PBE+D3(BJ) predicts that BVCGe (space group R3m) has a volume per atom of 11.5 A^3/atom.
r²SCAN predicts that a neutral V vacancy in VSe2 (space group P-3m1) (under +1.5% of biaxial strain in the (0001) plane, 24-atom cell, V-rich) (remark: doubtful: it includes the strain energy of another functional's geometry) has a defect formation energy of 3.92 eV.
PBE+D3(BJ) predicts that the GeSiO<sub>4</sub> (100) surface (space group Pmn2<sub>1</sub>) (8.4 Å film) (remark: doubtful: it includes the strain energy of another functional's geometry) has a γ<sub>surf</sub> of 2.31 J/m2.
SCAN predicts that a tin substitutional on arsenic in Ga<sub>3</sub>NPAs (space group P3m1) (1 in 4) has a mean density of states in a window of roughly ±0.4 eV centred on E<sub>F</sub> of 0.128 states/eV per atom.
r²SCAN predicts that ScIn<sub>2</sub>GaAl<sub>2</sub>N<sub>6</sub> (space group Cm) has a mean interatomic distance between gallium and its 4 nearest neighbouring atoms of 1.975 Å and a mean interatomic distance between indium and its 4 nearest neighbouring atoms of 2.144 Å.
GGA-PBEsol gives InAgTe<sub>2</sub> (space group P-42<sub>1</sub>m) a mean density of states in a window of roughly ±0.2 eV centred on E<sub>F</sub> of 0.291 states/eV per atom.
GGA-PBE predicts that ZrN (space group I4/mmm) (under -3% of biaxial strain in the (001) plane) has a lattice parameter a of 3.153 Å and a lattice constant c of 4.656 Å.
PET-OMat-S (machine-learned potential) predicts that MnFe<sub>2</sub>Ni<sub>3</sub> (space group Pmmm) (remark: without LO-TO splitting) has a highest phonon wavenumber at q = 0 (without LO–TO splitting) of 277 cm⁻¹.
GGA-PBEsol predicts that the MgZn<sub>2</sub>O<sub>3</sub> (11-20) surface (space group P3m1) (4.8 Å film) has a calculated energy band gap of 1.96 eV. In experiments on MgZn2O3 (alloy, P63mc), the band gap is 3.99 eV (film, optical transmission).
HSE predicts that an atomically thin sheet of CdI2-type MgBr<sub>2</sub> (space group P-3m1) (4 layers) has a calculated energy band gap of 5.76 eV. When bulk MgBr2 (P-3m1) is measured, the band gap is 8.2 eV.
GGA-PBE predicts that an atomically thin sheet of W<sub>2</sub>MoS<sub>5</sub>Se (space group Cm) (1 layer) (remark: doubtful: it includes the strain energy of another functional's geometry) has a formation energy per atom of -0.84 eV atom⁻¹.
GGA-PBEsol predicts that Bi substituting for Sn in Sc2ZnSnO6 (space group R3) (1 in 4) has a calculated largest energy gap near the Fermi level of 1.975 eV and a calculated energy gap between occupied and unoccupied states of 0.186 eV.
MACE-MPA-0 (machine-learned potential) predicts that Co<sub>3</sub>Si (space group P6<sub>3</sub>/mmc) has a volume per atom of 10.7 A^3/atom.
DFT-LDA gives an atomically thin sheet of Bi<sub>2</sub>InSbS<sub>2</sub>Te<sub>4</sub> (space group Pm) (3 layers) (remark: doubtful) a conduction band minimum below the vacuum level of 4.65 eV.
GGA-PBE gives a (111) film of PtNi3 (about 8 Å thick) a mean density of states in a window of roughly ±0.2 eV centred on E<sub>F</sub> of 1.701 states/eV per atom, a spin polarization P close to the Fermi level of -74.96 % and a maximum atom-resolved spin moment of 0.763 Bohr magnetons.
r²SCAN predicts that Mo<sub>2</sub>WSn<sub>6</sub> (space group C222) (remark: doubtful: the gap is so narrow that the bands may be inverted) has a directionally averaged hole effective mass (harmonic mean) of 0.669 m_0.
GGA-PBEsol predicts that InAlO<sub>3</sub> (space group R3m) has a formation energy per atom of -2.31 eV atom⁻¹.
MACE-MPA-0+D3(BJ) (machine-learned potential) gives Sb4S3Te3 (space group Cm) (remark: without LO-TO splitting) a highest phonon wavenumber at q = 0 (without LO–TO splitting) of 238 cm⁻¹.
GGA-PBEsol gives the HgZnSSe (11-20) surface (space group R3m) (16.3 Å film) a γ<sub>surf</sub> of 0.31 J/m2.
SevenNet-0+D3(BJ) (machine-learned potential) gives a neutral In vacancy in ZnIn2S4 (space group Fd-3m) (28-atom cell, from the pure elements) a defect formation energy of 3.78 eV.
GGA-PBEsol predicts that O substituting for F in CaF2 (space group I4/mmm) (under -2% of biaxial strain in the (001) plane, 6.25% O) has a lattice parameter a of 3.760 Å, a lattice constant c of 5.534 Å, a mean dopant-site bond length (CN = 4) of 2.347 Å and a ΔV<sub>atom</sub>/V<sub>atom</sub> of 0.750 %.
WC gives a chlorine substitutional on oxygen in rock-salt SrO (1 in 16) (remark: doubtful: the moment doesn't fit the electron count, so bands are partly filled on this k-mesh) a total spin magnetic moment of the cell of 0.771 Bohr magnetons and a maximum atom-resolved spin moment of 0.016 Bohr magnetons.
revTPSS predicts that a thin film exposing the (001) face of ScLuO<sub>3</sub> (about 12 Å thick (on the ordered crystal's own axes), with Se for the outermost O) has a VBM depth below vacuum of 4.94 eV.
GGA-PBEsol predicts that the Sc<sub>2</sub>In (10-10) surface (space group P6<sub>3</sub>/mmc) (8.6 Å film) has an average nearest-neighbor distance of 2.924 Å, a slab thickness between the outermost nuclei of 7.237 Å and a shortest interatomic distance of 2.827 Å.